Simulation summary

Ti3VSi2Ge2 (Pmmm)
functional: PET-MAD-S 1.6 (machine-learned potential)
min. optical phonon freq. at Γ (imag. as negative): -40.17 cm⁻¹

SbAl2P3 (P3m1)
functional: GGA-PBEsol
remark: without LO-TO splitting
top zone-centre optical mode: 452 cm⁻¹

wurtzite ZnTe
functional: GGA-PBEsol
remark: doubtful
static dielectric constant κ: 11.0
experiment: ZnTe (zincblende, F-43m): static permittivity 9.7 (300 K)

AgIr (P-6m2), using the CoAg cell parameters
functional: GGA-PBE
average nearest-neighbor distance: 2.709 Å
⟨dNN⟩ (Ir site, 12-fold coordination): 2.745 Å

HfZrTi2O8 (C2/m)
functional: HSE
theoretical direct gap Eg,dir: 3.652 eV

Ga2BAs3 (Imm2)
functional: GGA-PBE
unit-cell parameter a: 3.821 Å
unit cell dimension b: 11.52 Å
lattice parameter c: 5.513 Å
crystal density: 5.133 g/cm^3
average nearest-neighbor distance: 2.236 Å
shortest As–neighbor distance in the first coordination shell: 2.094 Å

Bi2LiKO6 (R32), 3 GPa
functional: PET-OMAD-S (machine-learned potential)
V/N: 13.2 Å3/atom

BiSb3Se2Te3S (Cm), under +2.4% shear between [010] and [100]
functional: revPBE+D3(BJ)
strain energy per atom: 1.830 meV/atom
shearing stress: 0.856 GPa

NiAs-type SnIr
functional: GGA-PBEsol
min. optical phonon freq. at Γ (imag. as negative): 105.0 cm⁻¹

Pb5C4Ge (R3m), 1 GPa
functional: MACE-MPA-0 (machine-learned potential)
V/N: 20.7 Å3/atom

TiSi7C8 (P3m1), -4.5% biaxial strain parallel to (0001), zero out-of-plane strain
functional: PET-OMat-S (machine-learned potential)
strain energy per atom: 81.58 meV/atom
mean biaxial stress (tension positive): -29.54 GPa

TiSi2O6 (C222), +3% equibiaxial strain in (001)
functional: rigid-ion Morse (force field)
strain energy per atom: 9.939 meV/atom
mean biaxial stress (tension positive): 3.394 GPa

InCo2Zr2 (P4/mbm), +3% uniaxial deformation along [100], cell otherwise fixed
functional: GGA-PBEsol
average nearest-neighbor distance: 2.657 Å
shortest Zr–neighbor distance in the first coordination shell: 2.650 Å
maximum first-shell Zr–neighbour separation r_max: 2.719 Å

SnZrS2Te2, sheet, -0.75% biaxial strain in its plane
functional: r²SCAN
D(E) averaged from about 0.2 eV below to about 0.2 eV above EF: 0.259 states/eV per atom

tetragonal perovskite SnSrO3
functional: GGA-PBEsol
remark: without LO-TO splitting
top zone-centre optical mode: 740 cm⁻¹

InCu7O4 (C2/m), -1% uniaxial strain along [001]
functional: HSE06+D4
theoretical E_gap: 1.34 eV

orthorhombic PtSi (Pnma)
functional: LDA (VWN)
D(E) averaged from about 0.2 eV below to about 0.2 eV above EF: 0.232 states/eV per atom

AlIn3P2As2 (R3m)
functional: GGA-PBE
electron effective mass: 0.03 m0

GaIn3P4 (P-43m)
functional: PBE0@PBE
theoretical direct gap Eg,dir: 1.922 eV
experiment: In0.75Ga0.25P (P63mc): band gap 1.6 eV (nanostructure, 10 K, photoluminescence assigned to band-to-band emission)

CeTi2Sn2Sb (P4mm)
functional: GGA-PBEsol
total magnetic moment per atom: 0.16 μB/atom

Cd4SSe2Te (Pm)
functional: GGA-PBEsol
V/N: 28.6 Å3/atom

MgCu2-type Al2Sr
functional: r²SCAN
remark: without LO-TO splitting
top zone-centre optical mode: 289 cm⁻¹

Y2AgGe2 (P4/mbm), +2% equibiaxial strain in (100)
functional: GGA-PBE
theoretical E_gap: 0.00 eV

β-HGaO2, +2% biaxial strain parallel to (001), zero out-of-plane strain
functional: r²SCAN
theoretical E_gap: 3.60 eV
experiment: HGaO2 (Pnma): band gap 4.9 eV (nanostructure, UV-vis absorption)